{"formula": "TiSSe", "sg": "P3m1, No. 156", "case": "at the lattice parameters of SnSSe", "xc": "HSE06", "calculated bandgap energy [eV]": 0.51}
{"formula": "AlP", "sg": "P63/mmc, No. 194", "expt.": "AlP (F-43m): band gap = 2.5 eV (4 K, excitonic edge of the indirect gap)", "xc": "HSE03", "calculated bandgap energy [eV]": 0.00}
{"formula": "EuGeN2", "sg": "P3m1, No. 156", "case": "at the lattice parameters of EuSnN2", "xc": "r2SCAN+rVV10", "calculated bandgap energy [eV]": 0.00}
{"formula": "GaAl2As3", "sg": "Imm2", "xc": "HSE06", "calculated bandgap energy [eV]": 2.11}